First-principles data

According to LC-ωPBE, monoclinic Na₂CdGe₂Se₆ (space group Cc, #9) (using the r2SCAN-rVV10 relaxed structure) has a calculated band gap E_g of 7.11 eV.
At the PBE0 level, monoclinic Tl₂SnS₃ (space group C2/m, #12) shows a calculated band gap E_g of 2.36 eV. When it is measured, the band gap is 1.44 eV (indirect).
According to G0W0@HSE06, orthorhombic CsErZnTe₃ (space group Cmcm, #63) (using the r2SCAN-rVV10 relaxed structure) (remark: 4f levels left out) has a calculated band gap E_g of 2.81 eV. Experimentally, it has a band gap of 2.12 eV (approximate value).
According to LAK, orthorhombic Dy₂S₃ (dysprosium sesquisulfide) (space group Pnma, #62) (structure relaxed at the r²SCAN level) (remark: 4f levels left out) has a calculated band gap E_g of 1.34 eV. When it is measured, the band gap is 1.77 eV (orthorhombic).
According to HSE06, changed by as much as spin-orbit coupling changes the semilocal one, chalcopyrite CdSiAs2 (space group I-42d) (on the r2SCAN structure) has a calculated band gap E_g of 1.39 eV. Experimentally, CdSiAs2 (I-42d) has a band gap of 1.6 eV (chalcopyrite, 298 K).
According to DFT (LDA), tetragonal Pb₂MnO₄ (space group P4̄2₁c, #114) has a calculated band gap E_g of 1.23 eV.
According to DFT-HSE06, monoclinic K₂Mo₃O₁₀ (dipotassium trimolybdate) (space group C2/c, #15) has a calculated band gap E_g of 5.03 eV.
According to r2SCAN, corrected for spin-orbit coupling, vacancy-ordered double perovskite cesium hexabromostannate(IV) has a calculated band gap E_g of 1.74 eV.
According to B3LYP, orthorhombic YFO has a calculated band gap E_g of 3.54 eV. In the lab, YFeO3 (Pnma) shows a band gap of 2.58 eV (indirect, n-type).
According to optB86b-vdW, crocoite (lead(II) chromate) has a calculated band gap E_g of 1.80 eV. When it is measured, the band gap is 2.3 eV (monazite, monoclinic P21/n, optical absorption).
At the CAM-B3LYP level, orthorhombic Bi₂I₄O₁₃ (space group P2₁2₁2₁, #19) (structure relaxed at the r²SCAN level) shows a calculated band gap E_g of 7.42 eV.
At the revPBE+D3 level, Bi12TiO20 (space group I23) shows a calculated band gap E_g of 2.36 eV. In experiments on it, the band gap is 3.1 eV (optical absorption edge).